{"formula": "Mg2P2O7·3H2O", "sg": "P1", "xc": "DFT (r2SCAN)", "net magnetic moment [μB/atom]": 0.00}
{"formula": "AgCdLiO2", "sg": "C2/m", "xc": "r2SCAN+rVV10", "net magnetic moment [μB/atom]": 0.00}
{"formula": "Al2Ge3Sr3", "sg": "P-62m", "xc": "DFT (r2SCAN)", "net magnetic moment [μB/atom]": 0.00}
{"formula": "AuFSr", "sg": "P4/nmm", "xc": "PBE0", "net magnetic moment [μB/atom]": 0.00}
{"formula": "double perovskite CoGd2MnO6", "xc": "DFT-PBE", "net magnetic moment [μB/atom]": 0.00}
{"formula": "F2LiO2Os", "sg": "P2/c", "xc": "DFT (r2SCAN)", "net magnetic moment [μB/atom]": 0.00}
{"formula": "KO6RuW", "sg": "Ima2", "xc": "r2SCAN+U", "net magnetic moment [μB/atom]": 0.00}
{"formula": "BiIO4Y4", "sg": "P4/mmm", "xc": "r2SCAN+rVV10", "net magnetic moment [μB/atom]": 0.00}
{"formula": "VI2 (vanadium diiodide)", "sg": "Fd-3m", "xc": "r2SCAN+rVV10", "net magnetic moment [μB/atom]": 0.00}
{"formula": "C2KNa", "sg": "P6_3/mmc", "xc": "DFT (r2SCAN)", "net magnetic moment [μB/atom]": 0.00}
{"formula": "C6Sc", "sg": "R-3m", "xc": "DFT (r2SCAN)", "net magnetic moment [μB/atom]": 0.00}
{"formula": "EuO5TiY", "sg": "P2_1/m", "xc": "DFT (r2SCAN)", "remark": "the magnetic order is undecided", "net magnetic moment [μB/atom]": 0.75}
{"formula": "Cu2O(SO4)", "sg": "P-1", "xc": "r2SCAN+rVV10", "net magnetic moment [μB/atom]": 0.00, "experiment": "CuS0.5O2.5 (alloy, C2/m): saturation moment per atom = 0.0575 μB (along b, 1.5 K, neutron diffraction)"}
{"formula": "UO2(OH)2 (uranyl hydroxide)", "sg": "R-3m", "xc": "r2SCAN+rVV10", "net magnetic moment [μB/atom]": 0.00}
{"formula": "K3Ru4P4", "sg": "I4/mmm", "xc": "DFT (r2SCAN)", "net magnetic moment [μB/atom]": 0.00}
{"formula": "FeMnRb2S4", "sg": "C2", "xc": "DFT (r2SCAN)", "remark": "the magnetic order is undecided", "net magnetic moment [μB/atom]": 0.00}
{"formula": "As4Ba3Li4", "sg": "Immm", "xc": "hybrid DFT (HSE06)", "net magnetic moment [μB/atom]": 0.00}
{"formula": "La3NbSb5", "sg": "P6_3/mcm", "xc": "DFT (r2SCAN)", "net magnetic moment [μB/atom]": 0.00}
{"formula": "Co2HIrV", "sg": "P4_2/mmc", "xc": "DFT (r2SCAN)", "net magnetic moment [μB/atom]": 0.18}
{"formula": "Ba2CrO6Os", "sg": "P-6m2", "xc": "DFT (r2SCAN)", "net magnetic moment [μB/atom]": 0.00}
{"formula": "BrIrTe", "sg": "F-43m", "xc": "r2SCAN+D4", "net magnetic moment [μB/atom]": 0.00}
{"formula": "Gd2Zn17", "sg": "R-3m", "xc": "DFT (r2SCAN)", "net magnetic moment [μB/atom]": 0.00}
{"formula": "CuInGeS4", "sg": "I-4", "xc": "r2SCAN+rVV10", "net magnetic moment [μB/atom]": 0.00}
{"formula": "As2NiY2", "sg": "P6_3/mmc", "xc": "DFT (r2SCAN)", "net magnetic moment [μB/atom]": 0.00}